DFT results

MgHg2Se3 (space group Imm2), (010) surface, 12.9 Å film
functional: r2SCAN+D3(BJ)
electron affinity χ: 4.8 eV

CdSbSe₂I(100) slab (space group C2/m), film thickness 13.5 Å
functional: MGGAC
electron affinity χ: 4.7 eV

Pb₂TaRuO₆(112̄0) slab (space group R3̄), film thickness 8.5 Å
functional: r2SCAN+rVV10
electron affinity χ: 4.4 eV

Cs₂KI₃, (112̄0)-oriented film, roughly 10 Å in thickness, a {110} face of the cubic parent, outermost cesium substituted with thallium
functional: r2SCAN
electron affinity χ: 2.3 eV

GeSe (space group R3̄m), nanosheet, N = 3 layers
functional: TPSS
remark: doubtful
electron affinity χ: 3.5 eV
experimental value: GeSe (Pnma): electron affinity 4.27 eV (ionisation energy less the band gap)

K2BaCd2Te4 (space group C2/m), (010) surface, 9.2 Å film
functional: HSE06
electron affinity χ: 2.7 eV

PdTl₂Br₂Cl₄(100) slab (space group I4/mmm), film thickness 10.4 Å
functional: HSE06
electron affinity χ: 5.9 eV

Mg₂ZnO₃(010) slab (space group Ama2), film thickness 7.9 Å
functional: r2SCAN
electron affinity χ: 3.1 eV